First-principles data

We ran DFT (PBEsol) on LN (LiNbO3) (No. 221) and found that its formation energy is -2.52 eV per atom. In experiments on LiNbO3 (rhombohedral, R3c), the formation enthalpy is -1342 kJ/mol (powder, 298 K, oxide melt solution calorimetry with thermochemical cycle). When WAgO3 (No. 221) is calculated with DFT (PBE), the formation energy is -1.46 eV per atom.